Crystal & Symmetry & Case & Functional & Remark & Result & measured \\
\hline
ordered EuCo₂As₀.₅P₁.₅ & Amm2, no. 38 & - & DFT (r2SCAN) & doubtful: it relaxed to a cell whose proportions differ from the given one's by over 8% & density of states within about 0.2 eV of the Fermi level 0.692 states/eV per atom; spin polarisation near the Fermi level 39.36 %; shear modulus (Hill average) 36.76 GPa; Young's modulus (Hill average) 93.02 GPa; largest spin moment on one atom 6.796 μB; Poisson's ratio (Hill average) 0.265 & - \\
La6In2NO & Fm-3m & on the lattice of La6Al2NO & r2SCAN-L & doubtful & density of states within about 0.2 eV of the Fermi level 0.499 states/eV per atom & - \\
FeAl & Imma & at 4 GPa & DFT (r2SCAN) & doubtful: the cells may differ in a second way, such as a distortion that only some of them made, so their differences needn't come from the stated change & density of states within about 0.2 eV of the Fermi level 0.669 states/eV per atom; mean Fermi velocity 3.554 10⁵ m/s; spin polarisation near the Fermi level -55.45 %; largest spin moment on one atom 2.335 μB & FeAl (Pm-3m) at ambient pressure: ordered moment 0 μB (for Fe) \\
Au-Ag-In compound AuAg₃In₂ & Pm, no. 6 & - & DFT (LDA) & - & density of states within about 0.2 eV of the Fermi level 0.243 states/eV per atom & - \\
ordered Ta₀.₅Nb₀.₅Mo & C2/m, no. 12 & - & hybrid DFT (HSE06) & - & density of states within about 0.2 eV of the Fermi level 0.606 states/eV per atom; mean Fermi velocity 7.245 10⁵ m/s & - \\
Ni4InSb & C2/m & - & SOGGA11 & - & density of states within about 0.2 eV of the Fermi level 0.820 states/eV per atom & - \\
full-Heusler TiRu₂Si & - & - & WC & - & density of states within about 0.2 eV of the Fermi level 0.032 states/eV per atom & - \\
B2 CaPd & - & - & DFT-PBEsol & - & density of states within about 0.2 eV of the Fermi level 0.402 states/eV per atom; shear modulus (Hill average) 20.95 GPa; Young's modulus (Hill average) 56.57 GPa; elastic constant C11 78.93 GPa; elastic constant C12 55.01 GPa; elastic constant C44 30.48 GPa & - \\
VAu3 & P4/mmm & on the lattice of NbAu3 & r2SCAN+rVV10 & - & density of states within about 0.2 eV of the Fermi level 0.892 states/eV per atom; mean Fermi velocity 3.731 10⁵ m/s & - \\
ScHfRhZn & P4mm & - & optB88-vdW & doubtful & density of states within about 0.2 eV of the Fermi level 0.866 states/eV per atom; mean Fermi velocity 2.885 10⁵ m/s & - \\
Zr4CoCu & Cmmm & - & DFT (LDA) & - & density of states within about 0.2 eV of the Fermi level 0.779 states/eV per atom & - \\
La₆Ga₂NO & Fm3̄m, no. 225 & - & r2SCAN-L & doubtful & density of states within about 0.2 eV of the Fermi level 0.497 states/eV per atom & - \\
CaPdZnGa2 & I-4m2 & - & DFT (r2SCAN) & - & density of states within about 0.2 eV of the Fermi level 0.442 states/eV per atom; Drude plasma energy (mean over directions) 6.248 eV; Drude plasma energy (in the basal plane) 6.204 eV; Drude plasma energy (along c) 6.335 eV; resistivity times mean free path, ρλ (mean over directions) 10.48 10⁻¹⁶ Ω m²; resistivity times mean free path, ρλ (in the basal plane) 10.05 10⁻¹⁶ Ω m² & - \\
Ag-In-Ga compound AgInGa & Ima2, no. 46 & - & AM05 & - & density of states within about 0.2 eV of the Fermi level 0.384 states/eV per atom & - \\
Ti4N5 & I4/m & - & DFT (LDA) & - & density of states within about 0.2 eV of the Fermi level 0.209 states/eV per atom & - \\
Sc-Co-In compound Sc₃CoIn₂ & P4/mmm, no. 123 & (110) biaxial strain, ε = -2.4% & hybrid DFT (HSE06) & doubtful & density of states within about 0.2 eV of the Fermi level 0.266 states/eV per atom; energy relative to the unstrained cell 12.56 meV/atom & - \\
In₃BN₂P₂ & P4̄m2, no. 115 & (001) biaxial strain, ε = +0.75% & DFT (r2SCAN) & - & density of states within about 0.2 eV of the Fermi level 0.088 states/eV per atom; energy relative to the unstrained cell 0.888 meV/atom; mean in-plane stress, positive in tension 1.174 GPa & - \\
P₂Se₃ & P3̄m1, no. 164 & in the As₂Se₃ lattice & rev-vdW-DF2 & - & density of states within about 0.2 eV of the Fermi level 0.114 states/eV per atom & - \\
cesium cobalt phosphide CsCo₂P₂ & I4/mmm, no. 139 & under uniaxial strain of +0.8% in the [001] direction & hybrid DFT (HSE06) & - & density of states within about 0.2 eV of the Fermi level 0.189 states/eV per atom; energy relative to the unstrained cell 0.310 meV/atom; uniaxial stress, positive in tension 0.641 GPa & - \\
niobium hafnium tantalum carbide NbHfTaC₃ & Imm2, no. 44 & - & MS-B86bl & - & density of states within about 0.2 eV of the Fermi level 0.285 states/eV per atom & - \\
Sc2VAlN & P4/mmm & - & MS2 & - & density of states within about 0.2 eV of the Fermi level 0.586 states/eV per atom; spin polarisation near the Fermi level -12.01 %; largest spin moment on one atom 1.176 μB & - \\
molybdenum nickel silicide MoNiSi₂ & P4/nmm, no. 129 & - & OFR2 & - & density of states within about 0.2 eV of the Fermi level 0.233 states/eV per atom & - \\
As₅P₃ & P3m1, no. 156 & under uniaxial strain of +2% in the [112̄0] direction & r2SCAN+D3(BJ) & - & density of states within about 0.2 eV of the Fermi level 0.124 states/eV per atom; energy relative to the unstrained cell 3.428 meV/atom; uniaxial stress, positive in tension 2.299 GPa & - \\
W3Mo5 & P4mm & on the lattice of Ta3Mo5 & AM05 & doubtful & density of states within about 0.2 eV of the Fermi level 0.531 states/eV per atom & - \\